Simulation summary

compound  space group  case  theory  remark  result  observed
tetragonal CaCdGe  P4/nmm  -  TPSS  -  density of states within about 0.2 eV of the Fermi level 0.214 states/eV per atom  -
Li2YScS4  P2/m  -  PBEsol  -  formation energy -1.9 eV per atom  -
tetragonal GeLaPPd  P4/nmm  -  MACE-MPA-0 (machine-learned potential)  -  volume 21 Å³ per atom  -
tetragonal Al₅Ni₄Pt  P4/mmm  -  LDA  -  density of states within about 0.2 eV of the Fermi level 0.398 states/eV per atom  -
orthorhombic AlAuCaSr  Amm2  keeping the SrCaAuZn lattice  HSE12  -  calculated band gap 0.0 eV  -
K2HOCl  P21/m  -  HSE06  doubtful: it includes the strain energy of another functional's geometry  formation energy -1.6 eV per atom  -
hexagonal Ag₂Rb₂SeTe  P6̄m2  -  N12  -  bulk modulus 25 GPa  -
WNb5  C2/m  -  PBEsol  -  bulk modulus 200 GPa  -
cubic HfZn₃  Pm3̄m  -  PET-OMAD-S (machine-learned potential)  without LO-TO splitting  highest zone-center phonon frequency 165 cm⁻¹  -
tetragonal AlMoNb₂  P4₂/mmc  -  HSE06  -  formation energy -0.2 eV per atom  -
hexagonal NiSnTi  P6₃/mmc  -  r²SCAN  -  formation energy -0.4 eV per atom  -
cubic CuInLa₂  Fm3̄m  -  BEEF-vdW  -  elastic constant C44 17.82 GPa; Poisson's ratio (Hill average) 0.361; longitudinal speed of sound in a polycrystal 3.191 km/s; transverse speed of sound in a polycrystal 1.488 km/s; elastic Debye temperature 162.4 K  -
rhombohedral Pb₄Se₃SnTe₂  R3m  -  DD-r2SCANH  doubtful: the cells may differ in a second way, such as a distortion that only some of them made, so their differences needn't come from the stated change  calculated band gap 0.8 eV  -
orthorhombic AgAuInPd  Pmmm  -  r²SCAN  -  formation energy -0.3 eV per atom  -
rhombohedral C₂CdNiO₆  R3̄  +2% biaxial strain parallel to (0001)  sX-LDA  -  largest spin moment on one atom 1.846 μB  -
tetragonal BeMg₃N₂O  P4/mmm  -  HSE06  doubtful  hole mass (harmonic mean over directions) 1.127 m_e  -
tetragonal GeTiV  I4/mmm  uniaxially strained by -0.5% along [100]  OFR2  -  density of states within about 0.2 eV of the Fermi level 0.552 states/eV per atom  -
hexagonal AuLa₂Si₂Zn  P6̄m2  -  HSE06  -  volume 23 Å³ per atom  -
tetragonal HfS₄Sr₂  I4/mmm  -  PET-OMat-S (machine-learned potential)  -  shear modulus (Hill average) 28.72 GPa; Young's modulus (Hill average) 74.48 GPa; elastic constant C11 124.5 GPa; elastic constant C12 23.36 GPa; elastic constant C13 34.79 GPa; elastic constant C33 114.0 GPa  -
1T-PtTe₂  -  uniaxially strained by -1% along [112̄0]  r²SCAN  -  lattice constant a 4.045 Å; lattice constant c 5.558 Å; density 9.556 g/cm³; mean distance to the nearest neighbour 2.700 Å; shortest distance from Pt to its first shell of neighbours 2.700 Å; longest distance from Pt to its first shell of neighbours 2.709 Å  unstrained PtTe2 (CdI2 type, P-3m1): a = 4.018, c = 5.212 Å, density = 9.8 g/cm³ (single crystal, slightly Pt-deficient, trace S, hydrostatic weighing)
rhombohedral AsB₄In₃P₆  R3m  -  HSE06  -  calculated band gap 0.4 eV  -
BP  R-3m  -  r²SCAN  -  calculated smallest direct gap 2.780 eV  BP (F-43m): smallest direct gap = 4.25 eV (film, photo- and electroreflectance)
ScGaAl2N4  R3m  -  PBEsol on HSE06 bands with spin–orbit coupling  -  electron mobility at 300 K (mean over directions) 10.89 cm²/(V s); electron mobility at 300 K (in the basal plane) 11.01 cm²/(V s); electron mobility at 300 K (along c) 10.65 cm²/(V s); electron mobility at 300 K (in the strained plane, on average) 11.01 cm²/(V s); electron mobility at 300 K (normal to the strained plane) 10.65 cm²/(V s); hole mobility at 300 K (mean over directions) 22.54 cm²/(V s)  -
monoclinic CGe₅  P2₁  -  r²SCAN  -  volume 17 Å³ per atom  -